First-principles data

DFT (r2SCAN) run on RbMgI3 (space group Pm-3m) finished: net moment = 0.0 μB per atom
hybrid DFT (HSE06) run on Cs2O (space group Fd-3m) finished: calculated least direct gap = 2.30 eV [observed: Cs2O (R-3m): smallest direct gap 2.2 eV (powder, 4.2 K, optical absorption)]